First-principles data

According to rev-vdW-DF2, a two-dimensional (2D) nanosheet of WPdO₄ (space group Cmmm) (2 layers) has an electron work function of 6.7 eV.
According to r²SCAN, a (100) film of TiAl4 (about 11 Å thick ({210} on the underlying cubic axes), with Ag for the outermost Al) has an electron work function of 4.4 eV.
At the GGA-PBE level, a (010)-oriented GaIn₂AsSb₂ surface (space group Imm2) (13.5 Å film) shows an electron work function of 4.5 eV.
According to LDA, a (010)-oriented Ta₂GeTe surface (space group Imm2) (7.2 Å film) has an electron work function of 4.6 eV.
At the GGA-PBEsol level, a (110)-oriented beta-cobalt monoaluminide surface (6.0 Å film) shows an electron work function of 4.9 eV.
At the GGA-PBE level, a (11-20)-oriented WTiC surface (space group P3m1) (4.5 Å film) shows an electron work function of 3.6 eV.
At the revPBE level, the (101) surface of CoNiSi4 (space group P4/mmm) (12.3 Å film) shows an electron work function of 4.8 eV.
At the GGA-PBE level, the (10-10) surface of ZrTi2N3 (space group P-3m1) (5.3 Å film) shows an electron work function of 4.1 eV.
At the LDA level, a (110)-oriented PtZrSi surface (space group F-43m) (6.4 Å film) shows an electron work function of 4.2 eV.
When Si (Fd-3m) is measured, the work function is 4.8 eV (single crystal, (001) face, clean 2x1 reconstructed surface, doping below 1e18 cm-3, photoemission yield spectroscopy). At the r²SCAN level, a (001)-oriented β-tin elemental silicon surface (16.5 Å film) shows an electron work function of 4.4 eV.
Measurements on FeSe (P4/nmm) find a work function of 5.05 eV (on the (001) face, by laser photoemission, on a cleaved crystal). At the rev-vdW-DF2 level, a sheet of FeSe (space group P4/nmm) (3 layers) (remark: doubtful) shows an electron work function of 4.6 eV.
According to vdW-DF-C09, a (110)-oriented surface of NbP (niobium monophosphide) (space group I4₁md) (5.9 Å film) has an electron work function of 3.8 eV.
At the GGA-PBEsol level, a (11-20)-oriented surface of CaGe₂ (calcium digermanide) (space group P6₃mc) (4.0 Å film) shows an electron work function of 3.4 eV.
At the GGA-PBE level, the (010) surface of AuCuSn2 (space group Imm2) (10.5 Å film) shows an electron work function of 4.5 eV.
According to GGA-PBE, the (110) surface of Co3Fe2Ni (space group Pmm2) (8.1 Å film) has an electron work function of 4.7 eV.
At the r2SCAN+rVV10 level, a (001) film of CrO2 (about 7 Å thick, with Se for the outermost O) shows an electron work function of 5.1 eV.